First-principles data

crystal	space group	observed	functional	result
KCaF3	Pm-3m, no. 221	KCaF3 (Pnma): density = 2.67 g/cm³ (single crystal, laser host, lightly Yb-doped)	DFT-r2SCAN	crystal density 2.63 g cm⁻³; atomization energy per atom 4.80 eV atom⁻¹
Tl2ZrS3	P21/m, no. 11	-	r2SCAN+rVV10	total magnetic moment per atom 0.00 μB/atom
ScHTe	P-6m2, no. 187	-	DFT-r2SCAN	total magnetic moment per atom 0.00 μB/atom
PuNi3-type GdFe3	-	saturation moment per atom = 0.4 μB (PuNi3 type)	DFT-r2SCAN	total magnetic moment per atom 0.15 μB/atom
Sr2MnTiO6	Fm-3m, no. 225	-	DFT-r2SCAN	formation energy per atom -3.05 eV atom⁻¹
TiTc2Si	Fm-3m, no. 225	-	DFT-r2SCAN	crystal density 8.22 g cm⁻³; atomization energy per atom 6.06 eV atom⁻¹; N(E_F) 0.95 per eV per atom
BeCo2O4	Fd-3m, no. 227	-	DFT-r2SCAN	volume 8.1 Å³ per atom
Ti3Ni2Al11	I4/mmm, no. 139	-	DFT-r2SCAN	formation energy per atom -0.50 eV atom⁻¹
Ca6GaSiN2	P4/mmm, no. 123	-	DFT-r2SCAN	total magnetic moment per atom 0.00 μB/atom
NbVGeC	P-3m1	-	DFT-r2SCAN	crystal density 7.25 g cm⁻³; formation energy ΔE_cp relative to the most competing phases 41 meV per atom; atomization energy per atom 6.18 eV atom⁻¹; N(E_F) 0.50 per eV per atom
Sc3As2	R-3, no. 148	-	DFT-r2SCAN	formation energy per atom -1.25 eV atom⁻¹
TlRe3Se5	P-1	-	r2SCAN+rVV10	total magnetic moment per atom 0.00 μB/atom
MnAsTe	P213, no. 198	-	DFT-r2SCAN	total magnetic moment per atom 1.33 μB/atom
rhombohedral LaOF	-	formation enthalpy = -1211 kJ/mol (powder, 298 K, oxide melt drop solution calorimetry)	r2SCAN+rVV10	formation energy per atom -4.20 eV atom⁻¹
Nb2Rh6B	P4/mmm, no. 123	-	DFT-r2SCAN	total magnetic moment per atom 0.00 μB/atom
CsNa2Au3Sb2	R-3m, no. 166	-	DFT-HSE06	computed minimum direct energy gap 0.80 eV; crystal density 7.20 g cm⁻³; formation energy ΔE_cp relative to the most competing phases -1 meV per atom